crystal; space group; case; theory; remark; result; measured
Ga₆Al₂P₅Sb₃; R3m; -0.8% biaxial strain parallel to (11-20); DFT (PBEsol); -; volume 23.0 Å³ per atom; -
Sn₃TeS₃Se₂; P3m1; -; r2SCAN+D3(BJ); -; formation energy -0.41 eV per atom; -
ZnTi2O4; Fd-3m; +1% biaxial strain in the (111) plane; DFT (r2SCAN); -; "lattice constant a 8.482 Å; density 4.901 g/cm³; mean distance to the nearest neighbour 1.987 Å; shortest distance from O to its first shell of neighbours 1.962 Å; longest distance from O to its first shell of neighbours 2.053 Å; strain normal to the (111) plane -1.204 %"; -
ScPd₆Ge₂; P-62m; lattice fixed to that of ScPd₆Sn₂; PET-MAD-S 1.6 (machine-learned potential); -; "elastic constant C11 118.2 GPa; elastic constant C12 123.5 GPa; elastic constant C13 73.35 GPa; elastic constant C33 89.68 GPa; elastic constant C44 30.31 GPa"; -
TiSOCl₆; P-1; at 3 GPa; r2SCAN+D3(BJ); -; "lattice constant a 5.752 Å; lattice constant b 7.127 Å; lattice constant c 10.41 Å; density 2.718 g/cm³; mean distance to the nearest neighbour 2.024 Å; shortest distance from Ti to its first shell of neighbours 2.172 Å"; TiSOCl6 (P-1): a = 6.179, b = 7.675, c = 10.714 Å (140 K, X-ray diffraction, on the paper's own axes)
SnIn₄Se₇; P-3m1; -; r2SCAN+rVV10; -; theoretical band gap 0.00 eV; -
GeBi6Te10; R-3m; -; PET-MAD-S 1.6+D3(BJ) (machine-learned potential); without LO-TO splitting; highest zone-center phonon frequency 158 cm⁻¹; -
Sr₃GeO; Pnma; -; mBJ; -; theoretical band gap 0.77 eV; -
FeRuPtAu₅; Pmm2; -; SevenNet-0 (machine-learned potential); doubtful: it relaxed to a cell whose proportions differ from the given one's by over 8%; "shear modulus (Hill average) 24.74 GPa; Young's modulus (Hill average) 69.93 GPa; Poisson's ratio (Hill average) 0.413; longitudinal speed of sound in a polycrystal 3.181 km/s; transverse speed of sound in a polycrystal 1.222 km/s; elastic Debye temperature 161.2 K"; -
chalcopyrite copper indium disulfide; I-42d; at 3 GPa; CHGNet 0.3.0+D3(BJ) (machine-learned potential); -; volume 20.0 Å³ per atom; CuInS2 (I-42d) at ambient pressure: volume 21.04 Å³/atom (diffraction)
Zr₃TiO; Pm-3m; -; MACE-MPA-0 (machine-learned potential); without LO-TO splitting; highest zone-center phonon frequency 403 cm⁻¹; -
LaScAl₂O₆; Imm2; -1.6% biaxial strain parallel to (001); MACE-MPA-0 (machine-learned potential); -; volume 10.3 Å³ per atom; -